Calculated properties

| Compound | Symmetry | observed | Theory | Bulk modulus K [GPa] |
|---|---|---|---|---|
| MoB | Fm-3m, No. 225 | MoB (I41/amd): bulk modulus = 311 GPa (powder, angle-dispersive X-ray diffraction in a diamond anvil cell) | r²SCAN | 286 |
| MoO | Pm-3m, No. 221 | - | r²SCAN | 271 |
| BiCrO3 | C2/c | - | r2SCAN+U | 140 |
| Y10TiB16O3 | P-3m1, No. 164 | - | GGA-PBEsol | 177 |
| CoRh2F12 | R-3 | - | r2SCAN+U+rVV10 | 27 |
| Al3MoO6 | Pna2_1, No. 33 | - | r2SCAN+U | 167 |
| Na7AgPd4Te8 | Pmn2_1, No. 31 | - | r²SCAN | 30 |
| Co2ZnAl | Fm-3m, No. 225 | - | r²SCAN | 159 |